First-principles data

[SevenNet-l3i5 (machine-learned potential)] MgZn4Se2Te3 [R3m], +2% uniaxial strain along [1-100] (remark: without LO-TO splitting): highest zone-center phonon frequency = 261 cm⁻¹
[CHGNet 0.3.0 (machine-learned potential)] CrP [I41md] (remark: without LO-TO splitting): highest zone-center phonon frequency = 338 cm⁻¹
[DFT (r2SCAN)] MoPt2 intermetallic [Immm, no. 71] (remark: without LO-TO splitting): highest zone-center phonon frequency = 181 cm⁻¹
[DFT-PBEsol] Ag4S3O3 [P1, no. 1], ε_biax = -1% in the (100) plane (remark: without LO-TO splitting): highest zone-center phonon frequency = 524 cm⁻¹
[SG4] yttrium pentaphosphide [P21/m, no. 11] (remark: without LO-TO splitting): highest zone-center phonon frequency = 498 cm⁻¹
[DFT-PBEsol] Ge7C3 [Imm2, no. 44] (remark: without LO-TO splitting): highest zone-center phonon frequency = 597 cm⁻¹
[DFT-PBEsol] LaRhAsO [P4/nmm] (remark: without LO-TO splitting): highest zone-center phonon frequency = 418 cm⁻¹
[CHGNet 0.3.0 (machine-learned potential)] A15 V3Pt [Pm-3n], +1.6% biaxial strain in the (001) plane (remark: without LO-TO splitting): highest zone-center phonon frequency = 167 cm⁻¹
[MACE-MPA-0 (machine-learned potential)] MnFe2Co intermetallic [I4/mmm, no. 139] (remark: without LO-TO splitting): highest zone-center phonon frequency = 207 cm⁻¹
[DFT (r2SCAN)] zinc blende carborundum (remark: without LO-TO splitting): highest zone-center phonon frequency = 798 cm⁻¹ [observed: highest zone-centre phonon = 797.5 cm⁻¹ (3C (zinc blende), 292 K, FTIR reflectance)]
[PET-OMAD-S (machine-learned potential)] PtRh3 [Cmmm] (remark: without LO-TO splitting): highest zone-center phonon frequency = 237 cm⁻¹
[hybrid DFT (HSE06)] Pd2Cu2InSn intermetallic [I4mm, no. 107] (remark: without LO-TO splitting): highest zone-center phonon frequency = 195 cm⁻¹
[DFT-PBEsol] alpha-zinc pyrovanadate, ε_biax = +3% in the (001) plane (remark: without LO-TO splitting): highest zone-center phonon frequency = 949 cm⁻¹
[DFT (r2SCAN)] 2H delafossite silver aluminium oxide, +1.5% strain applied along the [1-100] axis (remark: without LO-TO splitting): highest zone-center phonon frequency = 801 cm⁻¹ [observed: unstrained AgAlO2 (3-layer polytype, R-3m): highest zone-centre phonon = 711 cm⁻¹ (powder, Raman)]
[PET-MAD-S 1.6 (machine-learned potential)] MgZn4O5 [I-4m2] (remark: without LO-TO splitting): highest zone-center phonon frequency = 622 cm⁻¹
[DFT (r2SCAN)] CaMgAu2Sn intermetallic [I-4m2, no. 119], at the lattice parameters of SrMgAu2Sn (remark: without LO-TO splitting): highest zone-center phonon frequency = 219 cm⁻¹
[HISS+SOC] K2Li4PSb [Pmm2, no. 25] (remark: without LO-TO splitting): highest zone-center phonon frequency = 462 cm⁻¹
[PET-OMAD-S (machine-learned potential)] lonsdaleite-type elemental tin (remark: without LO-TO splitting): highest zone-center phonon frequency = 181 cm⁻¹ [observed: Sn (β-Sn, I41/amd): highest zone-centre phonon = 126.6 cm⁻¹ (Γ5 mode, zero-pressure value of fit to pressure data, Raman spectroscopy)]
[DFT (r2SCAN)] CaCuO2 [P4/mmm], +2% uniaxial strain along [100] (remark: without LO-TO splitting): highest zone-center phonon frequency = 626 cm⁻¹ [observed: CaCuO2 (infinite-layer, P4/mmm): highest zone-centre phonon = 573 cm⁻¹ (film, 300 K, infrared reflectivity)]
[DFT (r2SCAN)] Au3InSnBi [R3] (remark: without LO-TO splitting): highest zone-center phonon frequency = 147 cm⁻¹
[r²SCAN+D3(BJ)] TiPt2Se3Te3 [P3m1, no. 156] (remark: without LO-TO splitting): highest zone-center phonon frequency = 280 cm⁻¹
[DFT-PBEsol] Hf3ZrB2S2 [P3m1, no. 156] (remark: without LO-TO splitting): highest zone-center phonon frequency = 581 cm⁻¹
[BEEF-vdW] lithium thallium chloride Li2TlCl3 [Immm, no. 71] (remark: doubtful: the result may have an error that comes from the set-up or the analysis; without LO-TO splitting): highest zone-center phonon frequency = 480 cm⁻¹
[DFT-PBEsol] barium chromium fluoride BaCrF6 [R-3m, no. 166] (remark: without LO-TO splitting): highest zone-center phonon frequency = 604 cm⁻¹